First-principles data

Calculations on GaAl2N2P [P3m1] with SevenNet-l3i5 (machine-learned potential) (remark: without LO-TO splitting) yield a highest Γ-point phonon frequency of 611 1/cm.
Calculations on TiNbVW [F-43m] (at 3 GPa) with MACE-MPA-0 (machine-learned potential) (remark: without LO-TO splitting) yield a highest Γ-point phonon frequency of 257 1/cm.
Calculations on the cesium copper carbide CsCuC2 [No. 123] with DFT (PBEsol) (remark: without LO-TO splitting) yield a highest Γ-point phonon frequency of 1953 1/cm. Experiment gives CsCuC2 (P42/mmc) a highest zone-centre phonon of 1945 cm⁻¹ (powder, Raman).
With r2SCAN meta-GGA, we obtain for ordered SnS0.4Te0.6 [No. 8] (remark: without LO-TO splitting) a highest Γ-point phonon frequency of 224 1/cm.
Calculations on vaesite (NiS2) with DFT (PBEsol) (remark: without LO-TO splitting) yield a highest Γ-point phonon frequency of 398 1/cm. Measurements on NiS2 (Pa-3) find a highest zone-centre phonon of 490 cm⁻¹ (Raman).
Calculations on SrV2O6 [C2/m] with DFT (PBEsol) (remark: without LO-TO splitting) yield a highest Γ-point phonon frequency of 905 1/cm.
Calculations on Ba3As2P [P-62m] with DFT (PBEsol) (remark: without LO-TO splitting) yield a highest Γ-point phonon frequency of 416 1/cm.
With r2SCAN meta-GGA, we obtain for HfScZn2 [Fm-3m] (remark: without LO-TO splitting) a highest Γ-point phonon frequency of 230 1/cm.
Calculations on Hg3Cd3Se5Te [No. 156] (-1.5% biaxial strain in the (10-10) plane, other dimensions held) with Stillinger-Weber (force field) (remark: without LO-TO splitting) yield a highest Γ-point phonon frequency of 258 1/cm.
Calculations on the lanthanum vanadium nickel oxide La2VNiO6 [No. 148] with r2SCAN meta-GGA (remark: not the ground state; without LO-TO splitting) yield a highest Γ-point phonon frequency of 708 1/cm.
Calculations on Al3GaN3As [No. 156] with r2SCAN meta-GGA (remark: doubtful: the k-mesh, or the interpolation on it, may be too coarse; without LO-TO splitting) yield a highest Γ-point phonon frequency of 724 1/cm.
Calculations on ordered SnS0.25Te0.75 [No. 166] (-1% uniaxial strain along [11-20]) with PET-OMAD-S (machine-learned potential) (remark: without LO-TO splitting) yield a highest Γ-point phonon frequency of 181 1/cm.
Calculations on Zr3S4Se2 [No. 156] with r2SCAN+rVV10 (remark: without LO-TO splitting) yield a highest Γ-point phonon frequency of 340 1/cm.
Calculations on chalcopyrite ZnGeAs2 (-2% uniaxial strain along [100]) with DFT (PBEsol) (remark: without LO-TO splitting) yield a highest Γ-point phonon frequency of 270 1/cm. As measured, unstrained ZnGeAs2 (I-42d) has a highest zone-centre phonon of 276 cm⁻¹ (room-temperature micro-Raman).
Calculations on XeF2 [I4/mmm] with HSE06+D3 (remark: without LO-TO splitting) yield a highest Γ-point phonon frequency of 521 1/cm.
With r2SCAN meta-GGA, we obtain for Ga2AgNaS2Te2 [No. 5] (remark: without LO-TO splitting) a highest Γ-point phonon frequency of 338 1/cm.
Calculations on CaCdOSe [P63mc] with SG4 (remark: without LO-TO splitting) yield a highest Γ-point phonon frequency of 523 1/cm.
Calculations on HfSi5C6 [R3] with PET-OMAD-S (machine-learned potential) (remark: without LO-TO splitting) yield a highest Γ-point phonon frequency of 847 1/cm.
Calculations on CsCuAlF6 [C2] with HSE06 hybrid DFT (remark: without LO-TO splitting) yield a highest Γ-point phonon frequency of 618 1/cm.
With r2SCAN+rVV10, we obtain for Mo2S3Se [Pm] (remark: without LO-TO splitting) a highest Γ-point phonon frequency of 455 1/cm.
Calculations on ordered LuCl1.5I1.5 [No. 174] with DFT (PBEsol) (remark: without LO-TO splitting) yield a highest Γ-point phonon frequency of 268 1/cm.
With PET-OMat-S (machine-learned potential), we obtain for Ca2BaSeO6 [No. 148] (+2% biaxial strain in the (0001) plane, other dimensions held) (remark: without LO-TO splitting) a highest Γ-point phonon frequency of 603 1/cm.
Calculations on the Cd-Sn compound Cd7Sn3 [No. 12] with DFT (PBEsol) (remark: without LO-TO splitting) yield a highest Γ-point phonon frequency of 117 1/cm.
With HSE06 hybrid DFT, we obtain for RhPd5 [P4/mmm] (-3% biaxial strain in the (100) plane, other dimensions held) (remark: without LO-TO splitting) a highest Γ-point phonon frequency of 265 1/cm.
Calculations on Bi4As2Se3 [P-3m1] (-1% uniaxial strain along [1-100]) with HSE06+D3 (remark: without LO-TO splitting) yield a highest Γ-point phonon frequency of 187 1/cm.
Calculations on Cu2InGaSe2Te2 [C2] (+1.5% biaxial strain in the (001) plane) with r2SCAN meta-GGA (remark: without LO-TO splitting) yield a highest Γ-point phonon frequency of 206 1/cm.
With DFT (PBEsol), we obtain for Ti4CN3 [No. 38] (remark: without LO-TO splitting) a highest Γ-point phonon frequency of 665 1/cm.
With r2SCAN meta-GGA, we obtain for AlScPAs [No. 160] (+0.5% biaxial strain in the (11-20) plane) (remark: without LO-TO splitting) a highest Γ-point phonon frequency of 419 1/cm.
With DFT-LDA, we obtain for cinnabar-type CdTe (+1% uniaxial strain along [1-100], other dimensions held) (remark: without LO-TO splitting) a highest Γ-point phonon frequency of 194 1/cm. In the lab, unstrained CdTe (F-43m) shows a highest zone-centre phonon of 141 cm⁻¹ (Raman scattering).
Calculations on ordered Si0.5Sn0.5 [No. 187] (+1% biaxial strain in the (0001) plane) with r2SCAN meta-GGA (remark: without LO-TO splitting) yield a highest Γ-point phonon frequency of 438 1/cm.
With MACE-MPA-0 (machine-learned potential), we obtain for MnSiO3 [No. 148] (+0.8% biaxial strain in the (0001) plane) (remark: without LO-TO splitting) a highest Γ-point phonon frequency of 733 1/cm.
Calculations on the Sc-Zr-Al compound ScZr4Al [No. 65] with r2SCAN meta-GGA (remark: without LO-TO splitting) yield a highest Γ-point phonon frequency of 235 1/cm.